DFT results

WC run on rhombohedral LaAgZn2 (R3m) finished: density of states N(E) averaged over approximately EF ± 0.2 eV = 0.861 states/eV per atom, average band velocity magnitude at EF = 3.635 10⁵ m/s
PBEsol run on cubic Ti3Ge (Pm-3n) finished: E_form = -0.5 eV atom⁻¹
r2SCAN run on cubic Zr6AgIn (Pm-3) finished: density of states N(E) averaged over approximately EF ± 0.4 eV = 0.927 states/eV per atom
r2SCAN+rVV10 run on monoclinic CaSiGeO5 (C2/c) finished: atomic volume = 11 Å³ per atom
HSE06 run on tetragonal ScMgAu2 (P4/mmm) finished: lowest Γ-point phonon frequency excluding acoustic modes (imaginary reported as negative) = 63.24 cm^-1
r2SCAN+SOC run on tetragonal CaLu2SbN (P4/mmm) finished: density of states N(E) averaged over approximately EF ± 0.2 eV = 0.719 states/eV per atom
HSE06 run on orthorhombic CaNiS2 (Cmcm) (remark: doubtful) finished: calculated band gap = 0.8 eV
SCAN run on tetragonal Sr3PbO4 (I4mm) finished: direction-averaged hole mass mh (harmonic mean) = 0.423 m0
PBEsol run on Pd5PtGe3 (Amm2) finished: density of states N(E) averaged over approximately EF ± 0.4 eV = 0.233 states/eV per atom, G_Hill = 47.11 GPa, isotropic Young's modulus in the Voigt–Reuss–Hill (VRH) scheme = 130.3 GPa, ω_max(Γ) of the simulation cell = 243.0 cm^-1, mixing energy relative to Pt2Ge and Pd2Ge in the P-62m structure = -15.14 meV/atom, Poisson's ratio νH in the Hill approximation = 0.383
PET-MAD-S 1.6 (machine-learned potential) run on Ti3Si5C8 (P3m1) finished: stiffness matrix element C44 = 74.71 GPa, Poisson's ratio νH in the Hill approximation = 0.257, aggregate compressional wave velocity VP = 9.744 km/s, polycrystalline transverse sound velocity = 5.573 km/s, Debye characteristic temperature from elastic data = 819.8 K
r2SCAN run on monoclinic Ba3Sr2N2S2 (Cm) finished: E_form = -1.4 eV atom⁻¹
rVV10 run on 1T-ZrTe2, +2% strain applied along the [11-20] axis finished: density of states N(E) averaged over approximately EF ± 0.2 eV = 0.304 states/eV per atom, average band velocity magnitude at EF = 4.003 10⁵ m/s, energy relative to the unstrained structure = 2.250 meV/atom, axial stress under uniaxial loading (tensile positive) = 1.175 GPa
PBEsol run on tetragonal Ti2NbAu (P4/mmm) finished: atomic volume = 17 Å³ per atom
LDA run on monoclinic Ag3SbTe4 (C2/m) finished: density of states N(E) averaged over approximately EF ± 0.4 eV = 0.430 states/eV per atom
LDA run on rock-salt MgO, -1% strain applied along the [001] axis finished: atomic volume = 9 Å³ per atom [observed: unstrained MgO (Fm-3m): volume 9.34 Å³/atom (diffraction)]
PBEsol run on orthorhombic Cd3SnS2Se2 (Cmmm) finished: bulk modulus B = 71 GPa